First-principles data

| Compound | Symmetry | Case | Method | Remark | Result | experiment |
|---|---|---|---|---|---|---|
| Zr3Al | Pm-3m | - | optB86b-vdW | - | single-crystal elastic constant C33 153 GPa; single-crystal elastic constant C44 77.1 GPa; single-crystal elastic constant C66 77.1 GPa | - |
| orthorhombic CsGeB<sub>3</sub>O<sub>7</sub> | Pna2<sub>1</sub>, No. 33 | on the r2SCAN structure | r²SCANh | - | calculated energy band gap 6.45 eV | band gap = 5.76 eV |
| tetragonal copper indium telluride | I-42d, No. 122 | on the r2SCAN+rVV10 structure | r²SCAN with spin-orbit coupling | by independent particles and with the shift to HSE06's gap, at long wavelengths | RI 3.24; birefringence 0.0885 | refractive index = 3.05 (300 K, long-wavelength limit) |
| rhombohedral B4C | R-3m | - | r²SCAN+D3 | - | static dielectric constant ε<sub>0</sub> 8.7 | static permittivity = 10 (rhombohedral) |
| covellite CuS | P63/mmc | - | GGA-PBE | - | atomic volume 17.3 Å^3/atom | volume = 16.97 Å³/atom (diffraction) |
| parawollastonite-type cadmium metasilicate | - | - | r²SCAN | - | unit cell dimension a 6.977 Å; lattice constant b 7.279 Å; c-axis lattice parameter 15.084 Å; lattice angle β 94.83 ° | a = 6.946, b = 7.256, c = 15.07 Å (on the paper's own axes) |
| orthorhombic Ba2SiO4 | Pnma | - | r²SCAN+D4 | - | unit cell dimension a 7.505 Å; lattice constant b 5.782 Å; c-axis lattice parameter 10.221 Å | a = 7.513, b = 5.772, c = 10.225 Å (diffraction, on the paper's own axes) |
| hexagonal Fe<sub>2</sub>BP<sub>3</sub>O<sub>12</sub> | P6<sub>3</sub>/m, No. 176 | - | r²SCAN | - | cohesive energy 5.55 eV per atom | - |
| alpha-alane (aluminum hydride) | - | - | r²SCANh | - | calculated minimum vertical gap between the valence and conduction bands 3.80 eV | optical gap = 3.72 eV (powder, UV-vis diffuse reflectance absorption edge) |
| D03-ordered triiron aluminide | - | - | r²SCAN+D4 | - | enthalpy of formation -0.15 eV per atom | formation enthalpy = -78 kJ/mol (assessed experimental data) |
| orthorhombic CeRhAs (cerium rhodium arsenide) | Pnma, No. 62 | - | HSEsol | - | atomic volume 20.6 Å^3/atom | volume = 19.92 Å³/atom (diffraction) |
| rutile titanium dioxide | - | - | r²SCAN | - | isotropic shear modulus 120 GPa; orientation-averaged Young's modulus 307 GPa; isotropic Poisson's ratio 0.282; single-crystal elastic constant C11 291 GPa; single-crystal elastic constant C12 198 GPa; single-crystal elastic constant C13 165 GPa | shear modulus = 112.4 GPa (rutile, ultrasonic), Young's modulus = 277 GPa (rutile), Poisson's ratio = 0.27 (rutile), C11 = 270 GPa (rutile, single crystal), C12 = 177 GPa (rutile, 298 K), C13 = 150 GPa (rutile) |
| beta-iron disilicide | - | - | rVV10 | - | longitudinal acoustic velocity (v<sub>L</sub>) 8.31 km s⁻¹; transverse sound velocity v<sub>t</sub> 5.04 km s⁻¹; θ<sub>D</sub> 711 K | Debye temperature = 630 K (0 K, calorimetric, heat capacity) |
| rhombohedral antimony arsenide | R3m, No. 160 | - | HSEsol | - | unit cell dimension a 4.017 Å; c-axis lattice parameter 10.788 Å | a = 4.066, c = 10.889 Å (single crystal, 295 K, single-crystal X-ray diffraction) |
| fluorite-type AuGa<sub>2</sub> | - | - | r²SCAN, corrected for spin-orbit coupling | - | enthalpy of formation -0.25 eV per atom | - |
| hcp hafnium | - | - | DFT-LDA | - | atomic volume 20.8 Å^3/atom | volume = 22.35 Å³/atom (diffraction) |
| layered LiVO<sub>2</sub> | R-3m, No. 166 | - | revPBE | in its own antiferromagnetic order | net spin moment 0.00 μB per atom | - |
| orthorhombic PbVO<sub>3</sub>Cl | Pnma, No. 62 | - | HSE | - | enthalpy of formation -1.93 eV per atom | - |
| alpha-magnesium hydride | - | - | HSE | - | calculated energy band gap 4.84 eV | - |
| TlCl | Pm-3m | on the r2SCAN+rVV10 structure | B3LYP | - | calculated minimum vertical gap between the valence and conduction bands 3.24 eV | smallest direct gap = 3.42 eV |
| zircon erbium orthovanadate | - | - | r²SCAN0 | - | B<sub>0</sub> 157 GPa | bulk modulus = 134 GPa (single crystal, single-crystal XRD in helium) |
| rutile germanium dioxide | - | - | optB86b-vdW | - | isotropic shear modulus 127 GPa; orientation-averaged Young's modulus 321 GPa; isotropic Poisson's ratio 0.259; single-crystal elastic constant C11 279 GPa; single-crystal elastic constant C12 171 GPa; single-crystal elastic constant C13 160 GPa | shear modulus = 150.9 GPa (rutile, 293 K, Hill average of single-crystal elastic constants, ultrasonic pulse), Young's modulus = 378 GPa (tetragonal, isotropic average), Poisson's ratio = 0.26 (tetragonal, isotropic average), C11 = 337.2 GPa (single crystal, ultrasonics), C12 = 188.2 GPa (single crystal, ultrasonics), C13 = 187.4 GPa (rutile structure, 298 K) |
| orthorhombic iron ditelluride | - | - | rev-vdW-DF2 | - | atomic volume 21.1 Å^3/atom | volume = 21.44 Å³/atom (diffraction) |
| tetragonal Mn<sub>3</sub>Ta<sub>2</sub>O<sub>8</sub> (manganese tantalum oxide) | I4<sub>1</sub>/a, No. 88 | - | revPBE | - | unit cell dimension a 11.567 Å; c-axis lattice parameter 9.886 Å | a = 11.273 Å (tetragonal anion-deficient fluorite-related, 300 K, powder neutron diffraction) |